{"compound": "Y2O2Te", "space_group": "I4/mmm, tetragonal", "method": "DD-RSH-CAM with spin-orbit coupling", "computed bandgap energy [eV]": 1.91}
{"compound": "Ge2As2Se5", "space_group": "P-3m1, trigonal", "system": "start: r²SCAN", "method": "GW (G₀W₀@r2SCAN)", "computed bandgap energy [eV]": 0.76}
{"compound": "MgGeP2", "space_group": "I-42d, tetragonal", "method": "HSE06+D3", "computed bandgap energy [eV]": 2.00, "experimental value": "MgGeP2 (sphalerite, F-43m): band gap = 2.0 eV"}
{"compound": "Cu2B2Te3Se", "space_group": "C2, monoclinic", "method": "HSE06 hybrid DFT", "computed bandgap energy [eV]": 1.84}
{"compound": "SrCu2GeS4", "space_group": "P3121, trigonal", "method": "HSE06 hybrid DFT", "computed bandgap energy [eV]": 2.49, "experimental value": "SrCu2GeS4 (trigonal): band gap = 2.8 eV"}
{"compound": "K3GaS3 (potassium gallium sulfide)", "space_group": "P21/c, monoclinic", "method": "DD-r2SCANH with spin-orbit coupling", "computed bandgap energy [eV]": 5.15}
{"compound": "ordered Tl3Te1.5S0.5", "space_group": "C2/m, monoclinic", "method": "HSE06 hybrid DFT", "computed bandgap energy [eV]": 0.14}
{"compound": "Ho2MgTe4", "space_group": "Fd-3m", "method": "HSE06 hybrid DFT", "remark": "4f levels left out", "computed bandgap energy [eV]": 1.29}
{"compound": "wurtzite-derived Mg2SbN3", "space_group": "Cmc21, orthorhombic", "method": "DD-r2SCANH with spin-orbit coupling", "computed bandgap energy [eV]": 3.33}
{"compound": "CsMg4P3", "space_group": "P4/mmm", "method": "r2SCAN+rVV10", "computed bandgap energy [eV]": 1.69}
{"compound": "BaCu2Se2 (barium copper selenide)", "space_group": "Pnma, orthorhombic", "method": "an optimally tuned hybrid with spin-orbit coupling", "computed bandgap energy [eV]": 2.00, "experimental value": "optical gap = 1.8 eV (roughly, at room temperature, by optical transmission and diffuse reflectance, on a polycrystal)"}
{"compound": "NiGaCrO4 (nickel gallium chromium oxide)", "space_group": "P4122, tetragonal", "method": "r2SCAN+U", "computed bandgap energy [eV]": 3.26}
{"compound": "Ca3AlAs3", "space_group": "Pnma", "method": "an optimally tuned hybrid with spin-orbit coupling", "computed bandgap energy [eV]": 1.56}
{"compound": "In6MoO12", "space_group": "R-3", "method": "HSE06 hybrid DFT", "computed bandgap energy [eV]": 3.67}
{"compound": "Zr3TiMo8O32 (zirconium titanium molybdenum oxide)", "space_group": "C2, monoclinic", "method": "DD-r2SCANH with spin-orbit coupling", "computed bandgap energy [eV]": 4.82}
{"compound": "MgSc2O4 (magnesium scandium oxide)", "space_group": "Fd-3m, cubic", "system": "nonmagnetic calculation", "method": "r2SCAN+U+rVV10", "computed bandgap energy [eV]": 4.45}
{"compound": "Ag2W2O7", "space_group": "P-1", "method": "HSE06 hybrid DFT", "computed bandgap energy [eV]": 2.86}
{"compound": "In-Sn-Bi compound In2SnBi2", "space_group": "C2/m, monoclinic", "method": "r2SCAN+rVV10", "computed bandgap energy [eV]": 0.00}
{"compound": "Al2Te2Se", "space_group": "Imm2, orthorhombic", "method": "HSE06 hybrid DFT", "computed bandgap energy [eV]": 2.70}
{"compound": "CsLiZn3O4 (cesium lithium zinc oxide)", "space_group": "Cm, monoclinic", "method": "HSE06 hybrid DFT", "computed bandgap energy [eV]": 3.52}
{"compound": "K8Ag8Bi7InCl40", "space_group": "P-1, triclinic", "method": "HSEsol", "computed bandgap energy [eV]": 3.54}
{"compound": "Sc3CrO6", "space_group": "R-3", "method": "HSE06 hybrid DFT", "computed bandgap energy [eV]": 5.01}
{"compound": "tetragonal La4Ni3O10", "method": "r2SCAN meta-GGA", "computed bandgap energy [eV]": 0.00}
{"compound": "Ag2BeSnTe4", "space_group": "I-4", "method": "HSE06 hybrid DFT", "computed bandgap energy [eV]": 1.08}